Measurements on UN (Fm-3m) find an ordered moment of 0.75 μB (NaCl type, for U, extrapolated to 0 K, neutron diffraction).
Task: estimate the rVV10 result for rock-salt UN.
Answer: spin magnetic moment of U 1.12 Bohr magnetons

Measurements on AgBr (Fm-3m) find a formation enthalpy of -99.16 kJ/mol (298 K).
Q: What does DFT (PBE) give for rock-salt AgBr?
A: The heat of formation is -0.32 eV per atom.

Experiment gives TiFe2O4 (Fd-3m) a volume of 11.14 Å³/atom (diffraction).
Task: estimate the RPBE result for inverse spinel TiFe2O4 [Imma, orthorhombic].
Answer: atomic volume 11.2 Å3/atom

In the lab, Mn3O4 (I41/amd) shows a formation enthalpy of -2.0548 eV/atom (298 K).
Q: What does r2SCANh give for Mn3O4 [I41/amd]?
A: The heat of formation is -2.13 eV per atom.

In the lab, MoCaO4 (I41/a) shows a band gap of 3.87 eV (powder, optical band gap).
Task: estimate the G0W0 from r2SCAN result for scheelite-type MoCaO4 [I41/a, tetragonal] (r2SCAN-optimized structure).
Answer: calculated minimum direct band gap 5.68 eV

Q: What does DFT (PBEsol) give for Heusler SnTiRu2 [Fm-3m, cubic]?
A: The heat of formation is -0.58 eV per atom.

Experimentally, LuN (Fm-3m) has a = 4.76 Å.
Q: What does DFT (PBE) give for LuN [Fm-3m, cubic]?
A: The a is 4.762 Å.

In the lab, NiF2 (P42/mnm) shows a formation enthalpy of -652 kJ/mol (rutile).
Q: What does r2SCAN+D3 give for rutile-type NiF2?
A: The heat of formation is -2.24 eV per atom.

Task: estimate the r2SCANh result for pyrite-type MnSe2.
Answer: calculated VBM–CBM gap 1.62 eV

In the lab, Cr2Nb (Fd-3m) shows a volume of 14.13 Å³/atom (diffraction).
Task: estimate the DFT (r2SCAN) result for C15 Cr2Nb [Fd-3m, cubic].
Answer: atomic volume 13.8 Å3/atom

Task: estimate the r2SCAN+rVV10 result for pyrite-type SiP2 [Pa-3, cubic].
Answer: cohesive energy 4.14 eV per atom

Experiment gives Na2ZnGe2S6 (Cc) a band gap of 3.25 eV.
Q: What does DD-r2SCANH with spin-orbit coupling give for Na2ZnGe2S6 [Cc] (on the r2SCAN structure)?
A: The calculated VBM–CBM gap is 4.26 eV.

Experiment gives EuKSiS4 (P21) a band gap of 1.72 eV.
Q: What does HSE06+D3 give for EuKSiS4 [P21, monoclinic]?
A: The calculated VBM–CBM gap is 1.09 eV.

In experiments on FeDyO3 (Pnma), the formation enthalpy is -1370 kJ/mol (298.15 K, solid-state electrochemical cells and DSC).
Q: What does PBE0 give for FeDyO3 orthoferrite?
A: The heat of formation is -2.79 eV per atom.

In experiments on Cu2Y (Imma), the volume is 18.07 Å³/atom (diffraction).
Task: estimate the DFT (LDA) result for Cu2Y [Imma, orthorhombic].
Answer: atomic volume 16.5 Å3/atom

Q: What does AM05 give for full-Heusler VRu2Si?
A: The heat of formation is -0.61 eV per atom.

Q: What does r2SCAN+rVV10 give for V2Ag4O7 [Pbca, orthorhombic]?
A: The heat of formation is -1.49 eV per atom.

Q: What does rev-vdW-DF2 give for Al2Co3Si3O12 [Ia-3d, cubic] (remark: in its own antiferromagnetic order)?
A: The magnetic moment per atom is 0.00 Bohr magnetons per atom.

As measured, Mn5Si3O12 (Ia-3d) has a = 11.85 Å (diffraction).
Task: estimate the vdW-DF3-opt2 result for Mn5Si3O12 [Ia-3d].
Answer: a 11.804 Å

Q: What does PBE0 give for tetragonal scheelite VBiO4?
A: The high-frequency dielectric constant ε_∞ is 5.83.

In the lab, V (Im-3m) shows a C44 of 42.6 GPa (single crystal).
Q: What does DFT (LDA) give for V [Im-3m]?
A: The elastic stiffness coefficient c33 is 315 GPa, the elastic stiffness coefficient c44 is 11.4 GPa and the elastic stiffness coefficient c66 is 11.4 GPa.

Q: What does G0W0 from HSE06 give for CsSbSe2 [P21/c, monoclinic] (after r2SCAN+rVV10 structural relaxation)?
A: The calculated minimum direct band gap is 2.77 eV.

Task: estimate the hybrid DFT (HSE06) result for YCd4O10B3 [Cm, monoclinic].
Answer: calculated minimum direct band gap 3.88 eV

Measurements on AgTlTe2 (phase not stated) find a band gap of 0.6 eV.
Task: estimate the hybrid DFT (HSE06) result for AgTlTe2 [I-4m2, tetragonal] (after r2SCAN+rVV10 structural relaxation).
Answer: calculated VBM–CBM gap 0.00 eV